Computed values

At the PBE+D3(BJ) level, Ta3WS8 (Imm2) shows a longest S bond length in the first coordination shell of 2.466 Å.
At the PET-OMat-S (machine-learned potential) level, AlFe2O6Sc (R3) shows an elastic modulus C44 of 90.95 GPa, an isotropic Poisson ratio (VRH) of 0.293, a polycrystalline longitudinal elastic wave velocity vl of 8.341 km/s, a S-wave velocity of the polycrystalline material of 4.513 km/s and a θD^el of 686.0 K.
According to PET-OMat-S (machine-learned potential), MoN4Ti3 (Cmmm) (remark: without LO-TO splitting) has an ω_max(Γ) of 577 cm-1.
According to PET-OMAD-S (machine-learned potential), HgPbSTe (P4/mmm) has a lowest zone-center optical phonon frequency (negative if imaginary) of -66.73 cm-1.
According to PBE+D3(BJ), SbSe4V (P-6m2) (+1% uniaxial strain along [11-20], other dimensions held) has a mean nearest-neighbour distance of 2.655 Å, a shortest Sb nearest-neighbour distance of 2.777 Å and a longest Sb bond length in the first coordination shell of 2.781 Å.
At the DFT (PBE) level, Al4P3As (Cm) (+3.6% biaxial strain in the (001) plane) shows an average volume per atom of 22.4 Å³/atom.
According to MACE-MPA-0 (machine-learned potential), AlC2Hf (R-3m) (+2% biaxial strain in the (0001) plane) has an average volume per atom of 11.8 Å³/atom.
At the DFT (PBEsol) level, SSeSn3Te (P3m1) shows a ΔEf of -0.39 eV/atom.
According to optB88-vdW, C3PbSi3Sn (P3m1) has a computed band gap of 0.00 eV.
According to DFT (PBEsol), PtTe4V (P2/m) (at 6 GPa) has an average volume per atom of 22.7 Å³/atom.
At the r²SCAN+D3(BJ)-ATM level, Mg6Se7Zn (R-3m) shows a hole effective mass (harmonic mean over directions) of 0.710 m₀.
At the SevenNet-l3i5 (machine-learned potential) level, F6LaLu (P2/m) (remark: without LO-TO splitting) shows an ω_max(Γ) of 448 cm-1.
At the DFT (PBEsol) level, anti-ThCr2Si2-type Er2BiO2 (I4/mmm) (at 4 GPa) shows an average volume per atom of 18.7 Å³/atom.
In experiments on LiBr (Fm-3m), the band gap is 7.6 eV. At the HSE06@PBE level, rock-salt lithium bromide (Fm-3m) shows a computed lowest direct band-gap energy E_dir of 6.166 eV.
At the LDA (VWN) level, chromium thiobromide (Pmmn) (no spin) (remark: doubtful: it includes the strain energy of another functional's geometry) shows a ΔE vs. ferromagnetic start of 495.5 meV per Cr atom.
According to MACE-MPA-0 (machine-learned potential), AgCoPtRu (Pmmm) (at 3 GPa) has an average volume per atom of 14.3 Å³/atom.
At the DFT (PBEsol) level, Li3NbS4 (P-43m) shows a VRH shear modulus G of 6.49 GPa, an E_Hill of 16.35 GPa, an elastic modulus C11 of 31.30 GPa, an elastic modulus C12 of 1.42 GPa and an elastic modulus C44 of 3.42 GPa.
At the PBE+D3(BJ) level, ordered SnSe0.5Te1.5 (P3m1) shows a ρ_calc of 6.573 g/cc, a mean nearest-neighbour distance of 2.970 Å, a length of lattice vector a of 4.036 Å, a unit-cell parameter c of 12.52 Å and a mean distance between the tin site and the 6 closest atoms of 3.035 Å.
At the DFT (LDA) level, In4Se3S (P3m1) (remark: doubtful: the gap is so narrow that the bands may be inverted) shows an electron band mass of 0.06 m₀.
According to DFT (PBE), BaPtSi (P213) has a ΔEf of -0.93 eV/atom.
According to DFT (LDA), a nanosheet of vanadium(IV) selenide (remark: doubtful) has a magnetic moment per atom of 0.00 Bohr magnetons per atom.
At the vdW-DF-cx level, ordered Li0.8Na0.2F (I4/mmm) (+2.25% shear strain between [001] and [100]) (remark: doubtful) shows a hole effective mass (harmonic mean over directions) of 2.381 m₀.
At the MACE-MPA-0 (machine-learned potential) level, Ag9In2Sb (P2/m) (remark: without LO-TO splitting) shows an ω_max(Γ) of 128 cm-1.
According to SevenNet-l3i5 (machine-learned potential), ordered AlP0.5As0.5 (R3m) has a K0 of 77 GPa.